Calculated properties

We ran GGA-PBE on In2RuLi in Fm-3m, #225 and found that its formation energy is -0.14 eV per atom.

We ran r²SCAN on Lu4(BO3)2(CO3)3 in C2/c and found that its clamped-ion dielectric permittivity ε(∞) is 2.94, its minimum optical phonon frequency at q = 0 is 49 cm⁻¹ and its ω_max(Γ) with LO–TO splitting is 1624 cm⁻¹.

When BiCsF6 in R-3, #148 is calculated with r²SCAN, the formation energy is -2.40 eV per atom.

When AgK2As in Cmcm, #63 is calculated with r2SCAN+rVV10, the volumetric mass density is 3.74 g/cm³, the energy relative to competing phases is -40 meV per atom and the energy of cohesion is 2.51 eV per atom.

We ran derived from a calculation of effective masses (r2SCAN on HSE06+D3's structure, without spin-orbit coupling) on YCuTe2 in P63mc and found that its e–h directional contrast at the r²SCAN level is 4.4.

When BaLi2Br4 in I-42m, #121 is calculated with r2SCAN+rVV10, the magnetic moment is 0.00 μB/atom.

We ran r²SCAN on AlTa4P in P4/mcc, #124 and found that its magnetic moment is 0.00 μB/atom.

We ran r2SCAN, of the electrons alone, at long wavelengths on SnICl in Pnma, #62 and found that its n_max − n_min is 0.370 and its refr. index is 2.460.

When Li2WO6Te in R3, #146 is calculated with r²SCAN, the volume is 12.2 Å³/atom. When Li2WO6Te (P21/c) is measured, the volume is 12.21 Å³/atom (293 K, diffraction).

When Na2O2 in P-6m2, #187 is calculated with r2SCAN+rVV10, the volumetric mass density is 2.67 g/cm³, the energy relative to competing phases is 24 meV per atom and the energy of cohesion is 3.20 eV per atom. Measurements on Na2O2 (P-62m) find a density of 2.61 g/cm³.

When cubic antiperovskite BiSr3N (temperature: 300) is calculated with Boltzmann equation in r2SCAN+rVV10, the direction-averaged lattice thermal conductivity κ_L at 300 K from dispersion-corrected r2SCAN is 3.08 W/mK, the lowest principal lattice thermal conductivity at 300 K from the phonon Boltzmann equation with r2SCAN force constants is 3.08 W/mK, the ratio of κ_L in the most conductive direction to that in the least conductive at 300 K (Boltzmann transport, r²SCAN) is 1.00, the mean phonon Γ/ω at 300 K (r2SCAN BTE) is 3.0 % and the wave-like tunneling fraction of the lattice thermal conductivity at 300 K from the Boltzmann transport equation with r2SCAN is 7 %.

We ran r2SCAN+rVV10 on V2CeCaO8 in I-4m2, #119 and found that its magnetic moment is 0.00 μB/atom.

We ran optB88-vdW on BaRhGe in P4/nmm and found that its volumetric mass density is 6.26 g/cm³ and its DOS at E_F is 0.91 per eV per atom.

We ran HSE on HfPbBa2O6 in R-3, #148 and found that its theoretical bandgap energy is 3.84 eV.

We ran r²SCAN on Al2Y4Te in I-42d, #122 and found that its formation energy is -0.66 eV per atom.

When MgCsH3 in R-3m, #166 is calculated with r2SCAN+rVV10, the formation energy is -0.36 eV per atom.

We ran an optimally tuned hybrid (PBE-based) on SnBrF in Pnma, #62 and found that its tuned amount of Fock exchange in the short range is 39.8 % and its ⟨r²⟩ − ⟨r⟩² of the Wannier function used for tuning is 1.88 Å².

When marcasite FeTe2 is calculated with r2SCAN, of the electrons alone, the refr. index is 4.475 and the n_max − n_min is 0.598.

When rock-salt MnO in Fm-3m is calculated with r2SCAN+U, the volume is 11.0 Å³/atom. When MnO (Fm-3m) is measured, the volume is 10.98 Å³/atom (diffraction).

We ran r²SCAN on Hf2Rb2O5 in C2/m, #12 (remark: without LO-TO splitting) and found that its highest phonon wavenumber at q = 0 (without LO–TO splitting) is 795 cm⁻¹.

When CdPbSe2 in R-3m, #166 is calculated with r2SCAN+rVV10, the formation energy is -0.66 eV per atom.

We ran HSE on In2O3 in P-3m1, #164 and found that its theoretical lowest direct bandgap is 2.25 eV, its volumetric mass density is 7.44 g/cm³ and its energy relative to competing phases is 182 meV per atom. When In2O3 (cubic bixbyite, Ia-3) is measured, the band gap is 2.7 eV (single crystal, photoemission). When In2O3 (phase not stated) is measured, the density is 7.179 g/cm³ (cubic).

When AlCuNa2P2 in Ibam, #72 is calculated with vdW-DF3-opt2, the volume is 17.9 Å³/atom.

When InCoSc2 in P4/mmm, #123 is calculated with r²SCAN (remark: the magnetic order is undecided), the magnetic moment is 0.25 μB/atom.

We ran r²SCAN on Pb6LiK2 in P-3m1, #164 and found that its volumetric mass density is 7.52 g/cm³, its energy relative to competing phases is 21 meV per atom, its energy of cohesion is 2.49 eV per atom and its DOS at E_F is 0.20 per eV per atom.

When CuBiNa2Br6 in R3, #146 is calculated with r2SCAN+rVV10, the static relative permittivity is 7.7.

We ran GGA-PBEsol on SrN2 in I4/mmm, #139 and found that its bulk resistivity at room temperature is 13.0 μΩ cm.

We ran GGA-PBEsol on Pt2PaTh in P21/c, #14 and found that its theoretical bandgap energy is 0.00 eV.

When KNi2In9 in P6/mmm (wavelength: 633, thickness: 10) is calculated with PBEsol, from the optical spectrum, the free-carrier plasma frequency ω_p is 3.98 eV.

We ran r2SCAN+rVV10 on Sn4Se3Cl2 in P-3m1, #164 and found that its magnetic moment is 0.00 μB/atom.

We ran GGA-PBEsol on TbNa2RbCl6 in R3, #146 and found that its piezoelectric coefficient e_33 along the direction of its maximum is 0.25 C m⁻², its piezoelectric charge coefficient d_33 along the direction of its maximum is 14.9 pC/N, its piezoelectric voltage coefficient g_33 along the direction of its maximum is 221.2 mV m/N, its max. piezoelectric shear coefficient d_shear is 16.1 pC/N, its hydrostatic piezoelectric charge coefficient is 8.2 pC/N and its largest squared coupling factor of the longitudinal thickness mode is 4.1 %.

When WIn6O12 in R-3, #148 (temperature: 300) is calculated with Boltzmann equation in PET-MAD, on a structure that the potential relaxed and DFT didn't, the average κ_L at 300 K (MLIP, BTE) is 2.97 W/mK, the maximum directional lattice thermal conductivity κ_lat at T = 300 K (BTE with MLIP force constants) is 3.90 W/mK, the lattice thermal conductivity along the least conductive direction at 300 K (BTE, machine-learned potential) is 2.51 W/mK, the lattice thermal conductivity anisotropy ratio κ_max/κ_min at 300 K (BTE, machine-learned potential) is 1.55, the mean phonon thermal conductivity κ_ph at 300 K for isotopically pure material (Boltzmann transport, machine-learned force field) is 2.97 W/mK and the mean relative phonon linewidth at 300 K (BTE, machine-learning potential) is 3.9 %.